{"compound": "monoclinic ZrO2", "space_group": "P21/c", "system": "Mg on Zr's site next to a vacancy of O", "method": "r2SCAN", "metastable (0/+) thermodynamic transition level above the valence band edge [eV]": 0.13}
{"compound": "orthorhombic Ba4Mn3O10(001) surface", "space_group": "Cmce", "system": "top layer half a layer of O, then BaMnO2, Ba, 2 O, Mn, 2 O, Ba, BaMnO2, 2 O and Mn, from the bulk band edges", "method": "r2SCAN+U", "valence band maximum below the vacuum level [eV]": 5.8}
{"compound": "triclinic ordered Hf0.75Zr0.25O2", "space_group": "P-1", "system": "O-site vacancy, site multiplicity 2, Wyckoff letter i, coordinates 0.43, 0.35, 0.83", "method": "DD-RSH-CAM", "remark": "further charges may be stable", "(+/2+) thermodynamic transition level above the valence band edge [eV]": 4.25, "(+/2+) thermodynamic transition level below the conduction band edge [eV]": 2.33, "(0/+) thermodynamic transition level above the valence band edge [eV]": 4.81, "(0/+) thermodynamic transition level below the conduction band edge [eV]": 1.77}
{"compound": "trigonal Pd3P2S8 (palladium thiophosphate)", "space_group": "P-3m1", "system": "S-site vacancy, Wyckoff position 2d (1/3, 2/3, 0.6)", "method": "DD-RSH-CAM", "(-/0) thermodynamic transition level above the valence band edge [eV]": 3.15, "(-/0) thermodynamic transition level below the conduction band edge [eV]": 0.11}
{"compound": "monoclinic hafnia", "system": "diffusion of interstitial As, singly negative", "method": "r2SCAN", "remark": "this method missed its lab check", "migration energy within the (1 0 0) plane [eV]": 1.73}
{"compound": "trigonal Ba3Sc2WO9(10-11) surface", "space_group": "P-3m1", "system": "top layer ScO2, then BaO, from the bulk band edges", "method": "HSE06", "valence band maximum below the vacuum level [eV]": 5.0}
{"compound": "rhombohedral CaZn3(CO3)4(11-23) surface", "space_group": "R32", "system": "top layer O (out of 3 O), then half a layer of Zn, C, 2 O, half a layer of O, O, ZnC (out of ZnC2), 3 O, half a layer of O and C, from the bulk band edges", "method": "r2SCAN", "valence band maximum below the vacuum level [eV]": 7.1}
{"compound": "monoclinic ordered In0.125Ga0.875N(021) surface", "space_group": "Cm", "system": "top layer InGa3N4, then N, from the bulk band edges", "method": "HSE06", "electron affinity [eV]": 3.2}
{"compound": "Te0.778Si2.222N4", "space_group": "P1", "system": "random alloy", "method": "HSE06", "remark": "The cell didn't keep the structure that is given, since its atoms moved up to 2.0 Å from their sites and the atoms of one kind of site moved 0.86 Å together, so its values are those of a distorted form", "calculated E_g [eV]": 1.9}
{"compound": "rhombohedral Y3ScO6", "space_group": "R-3", "system": "N substitutional on O, Wyckoff site 18f, x = 0.03, y = 0.21, z = 0.4", "method": "HSE06", "emission linewidth at 300 K for electron capture by the 0 charge state [eV]": 0.65}
{"compound": "rhombohedral SrTiO3 (STO)", "space_group": "R-3c", "system": "(10-14)-oriented surface, top layer O, then SrTiO, from the bulk band edges", "method": "r2SCAN", "valence band maximum below the vacuum level [eV]": 6.5, "experiment": "SrTiO3 (cubic perovskite, Pm-3m): ionisation energy = 7.5 eV ((001) face, photoelectron spectroscopy)"}
{"compound": "triclinic CuP10(011) surface", "space_group": "P-1", "system": "top layer P, then 3 P, from the bulk band edges", "method": "HSE06", "valence band maximum below the vacuum level [eV]": 5.5}
{"compound": "Al5C3N", "space_group": "P63mc", "system": "O on N's site", "method": "DD-RSH-CAM", "(0/+) thermodynamic transition level above the valence band edge [eV]": 1.86, "(0/+) thermodynamic transition level below the conduction band edge [eV]": 0.03}
{"compound": "monoclinic ordered Bi2Te2.5Se0.5(100) surface", "space_group": "C2/m", "system": "top layer half a layer of TeSe, then Bi", "method": "r2SCAN+rVV10", "Δz of surface Se (positive away from the slab center) [Å]": -0.15, "Δz of surface Te (positive away from the slab center) [Å]": -0.18}
{"compound": "monoclinic C6H12N2O6P2Zn2(001) surface", "space_group": "P2_1/c", "system": "top layer Zn, then O", "method": "r2SCAN+rVV10", "Δz of surface Zn (positive away from the slab center) [Å]": -0.90}
{"compound": "ZrCuGeAs", "space_group": "P4/nmm", "system": "(001) surface, ending in 2 Cu over As and, on the other side, ending in As over Zr", "method": "r2SCAN", "mean E_surf [J m⁻²]": 1.48, "half the trace of the mean surface stress tensor (tensile positive) [N/m]": 1.5}